Calculated properties

PET-OMat-S (machine-learned potential) gives NbRh3 (Pm-3m) (-1% biaxial strain in the (111) plane) a mean atomic volume of 14.6 Å³/atom. In experiments on unstrained NbRh3 (Pm-3m), the volume is 14.34 Å³/atom (diffraction).
r2SCAN+D3(BJ) predicts that ordered LaSe0.5S0.5At (#8) has a mean atomic volume of 37.7 Å³/atom.
HSE predicts that Ge3Si6C (Cm) (-1.5% uniaxial strain along [001]) has a mean atomic volume of 18.6 Å³/atom.
SevenNet-l3i5 (machine-learned potential) gives Sr4As2ClBr (P2/m) a mean atomic volume of 32.8 Å³/atom.
HSE gives WGa (#63) a mean atomic volume of 15.1 Å³/atom.
MACE-MPA-0 (machine-learned potential) gives MnAg2AuS4 (#121) (+1% (001) biaxial strain) (remark: doubtful: it relaxed to a cell whose proportions differ from the given one's by over 8%) a mean atomic volume of 22.3 Å³/atom.
PET-OMAD-S (machine-learned potential) gives MgCu2In (#225) a mean atomic volume of 15.4 Å³/atom.
r²SCAN predicts that Be3ZnSe4 (#215) (at p = 2.5 GPa) has a mean atomic volume of 18.0 Å³/atom.
DFT-LDA predicts that vacancy-ordered double perovskite Rb2SeBr6 has a mean atomic volume of 28.7 Å³/atom.
r²SCAN gives Mo2CuRuNi2Ga2 (C222) a mean atomic volume of 13.2 Å³/atom.
DFT-LDA predicts that B4P2AsSb (#115) has a mean atomic volume of 13.2 Å³/atom.
GGA-PBEsol predicts that Sr3PCl3 (#221) has a mean atomic volume of 30.1 Å³/atom.
PET-OMAD-S (machine-learned potential) gives Mg6GeO8 (#225) (-4.5% (001) biaxial strain) a mean atomic volume of 9.4 Å³/atom.
r²SCAN predicts that RbLaSnBr6 (#149) (-1% (11-20) biaxial strain) has a mean atomic volume of 41.5 Å³/atom.
PBEsol+D3 gives ordered Mg0.2Hg0.8S0.2Te0.8 (#44) (-1% [001] uniaxial strain) a mean atomic volume of 31.1 Å³/atom.
N12-SX predicts that CsVOCl4 (C2) has a mean atomic volume of 28.4 Å³/atom.
SCAN predicts that TaAl2Cu (#123) has a mean atomic volume of 14.4 Å³/atom.
SevenNet-l3i5 (machine-learned potential) gives PdIn2 (#123) a mean atomic volume of 22.2 Å³/atom.
SCAN predicts that hexagonal CdTe (+1% [0001] uniaxial strain) has a mean atomic volume of 35.0 Å³/atom. When unstrained CdTe (F-43m) is measured, the volume is 34.01 Å³/atom (diffraction).
DFT-LDA predicts that alpha-ThSi2-type LaSi2 has a mean atomic volume of 20.8 Å³/atom.
r2SCAN+rVV10 predicts that In6NP4As (#146) (-2% (0001) biaxial strain) has a mean atomic volume of 23.1 Å³/atom.
r2SCAN+D3(BJ) gives InSbSeTe2 (#12) (+1% [010] uniaxial strain) a mean atomic volume of 30.5 Å³/atom.
PET-MAD-S 1.6 (machine-learned potential) predicts that In6PSb3As2 (#5) has a mean atomic volume of 31.0 Å³/atom.
BEEF-vdW gives PtSSe (#156) (remark: doubtful: it relaxed to a cell whose proportions differ from the given one's by over 8%) a mean atomic volume of 23.1 Å³/atom.
HSE predicts that Au3Cu2Ag (#12) has a mean atomic volume of 15.8 Å³/atom.
EAM (force field) gives Au3Ag2 (#12) (+1.2% (001) biaxial strain) a mean atomic volume of 16.9 Å³/atom.
rev-vdW-DF2 gives FePtP (#129) a mean atomic volume of 12.8 Å³/atom.
MACE-MPA-0 (machine-learned potential) predicts that HfZr2O (#65) has a mean atomic volume of 17.1 Å³/atom.
vdW-DF-C09 predicts that ZrSiO4 (I41/amd) has a mean atomic volume of 11.0 Å³/atom. Measurements on it find a volume of 10.90 Å³/atom (diffraction).
LAK predicts that Y4P3Se (#139) has a mean atomic volume of 23.7 Å³/atom.
SevenNet-l3i5 (machine-learned potential) predicts that Ta3Ge2Si4 (#21) has a mean atomic volume of 15.3 Å³/atom.
GFN1-xTB (tight binding) predicts that Pb4SnTe5 (#166) (-1% (0001) biaxial strain) has a mean atomic volume of 29.0 Å³/atom.